Crystal & Space group & System & Method & Mean atomic volume [A^3/atom] & expt. \\
\hline
CsGeI2Br & P4/mmm & - & r2SCAN+D3(BJ) & 38.8 & - \\
Ti$_{6}$AlSiC$_{4}$ & P$\bar{6}$m2 & ε$_{biax}$ = -1.5% in the (0001) plane & DFT (PBEsol) & 11.8 & - \\
face-centered cubic Cu & - & ε_[111] = +0.8%, uniaxial & EAM (force field) & 11.9 & unstrained Cu (Fm-3m): volume 11.81 Å³/atom (diffraction) \\
GeSi$_{5}$N$_{8}$ & Pm & ε$_{biax}$ = -2% in the (001) plane & PET-OMAD-S+D3(BJ) (machine-learned potential) & 10.4 & - \\
SrCaTi$_{2}$O$_{6}$ & Fm$\bar{3}$m & - & DFT (PBEsol) & 11.6 & - \\
AuCu$_{5}$Sn$_{6}$ & P$\bar{3}$m1 & ε_[0001] = +0.75%, uniaxial & r2SCAN meta-GGA & 19.4 & - \\
18R-ZnS & R3m & - & PET-MAD-S 1.6 (machine-learned potential) & 19.6 & ZnS (10-layer polytype, P63mc): volume 19.76 Å³/atom (diffraction) \\
Ge$_{3}$SiO$_{8}$ & Pmmm & - & r2SCAN+rVV10 & 9.0 & - \\
Li$_{2}$TaNbO$_{6}$ & R3 & ε_[0001] = -2%, uniaxial & PET-OMat-S (machine-learned potential) & 10.8 & - \\
LuGaSn & Imma & under an applied pressure of 3 GPa & DFT (PBE) & 22.1 & - \\
Co2PtNi & Pmmm & - & PET-OMat-S (machine-learned potential) & 12.2 & - \\
BaMn$_{2}$As$_{2}$ & I4/mmm & ε$_{biax}$ = +3% in the (110) plane & SevenNet-0 (machine-learned potential) & 22.0 & - \\
AlSb & F$\bar{4}$3m & - & DFT (PBEsol) & 29.2 & volume 28.86 Å³/atom (diffraction) \\
Si$_{5}$Ge$_{3}$Sn$_{2}$ & R3m & - & DFT-LDA & 22.7 & - \\
TaW$_{3}$ & Pm$\bar{3}$n & - & PET-OMAD-S (machine-learned potential) & 16.4 & - \\
ScPb$_{2}$TaO$_{6}$ & P4/mmm & initialized in the P4/mmm phase & SevenNet-l3i5 (machine-learned potential) & 13.8 & - \\
zinc-blende AlAs & F$\bar{4}$3m & - & GFN1-xTB (tight binding) & 21.7 & volume 22.67 Å³/atom (diffraction) \\
CoFe3 & P4/mmm & -0.75% biaxial strain in the (001) plane & DFT (PBEsol) & 10.9 & - \\
MgCdGe2O6 & R3 & - & MACE-MPA-0 (machine-learned potential) & 10.9 & - \\
BaTi2Sb2S & P4/mmm & - & PET-OMat-S (machine-learned potential) & 24.8 & - \\
CSiGe$_{2}$ & R3m & - & SevenNet-0 (machine-learned potential) & 16.2 & - \\
AuSn2 & Pbca & -0.75% biaxial strain in the (001) plane & DFT (PBE) & 25.3 & unstrained AuSn2 (Pbca): volume 23.72 Å³/atom (diffraction) \\
KCeHf2O6 & Amm2 & at 15 GPa & MACE-MPA-0 (machine-learned potential) & 12.9 & - \\
Ti4SSe6Te & P3m1 & - & rev-vdW-DF2 & 22.4 & - \\
Ga$_{2}$BP$_{2}$Sb & P3m1 & - & PET-OMAD-S (machine-learned potential) & 19.2 & - \\
Ba$_{2}$SbPO$_{6}$ & Fm$\bar{3}$m & - & r2SCAN meta-GGA & 13.3 & - \\
In$_{4}$Se$_{3}$S & P3m1 & - & r2SCAN+rVV10 & 28.8 & - \\
Ga2AlAs3 & Cm & Cm order with 50% unlike pairs & GFN1-xTB (tight binding) & 23.2 & - \\
Al$_{3}$NAs$_{2}$ & Imm2 & - & DFT (PBEsol) & 17.8 & - \\
CdMgS$_{2}$ & P3m1 & - & SevenNet-l3i5 (machine-learned potential) & 24.7 & - \\
InGaAl2AsP2Sb & Pm & - & WC & 24.7 & - \\
sphene (CaTiSiO$_{5}$) & C2/c & ε$_{biax}$ = +3% in the (100) plane & DFT (PBEsol) & 12.1 & unstrained CaTiSiO5 (C2/c): volume 11.43 Å³/atom (diffraction) \\